DFT results

Compound	Symmetry	Theory	Lattice parameter along the a axis [angstrom]	c-axis length [angstrom]	observed
chalcopyrite lithium indium telluride	I-42d	revPBE+D3	6.317	12.567	a = 6.398, c = 12.46 Å
CuCrO2	R-3m	HSE06+D3	2.944	17.017	a = 2.983, c = 17.16 Å (mcconnellite, delafossite type)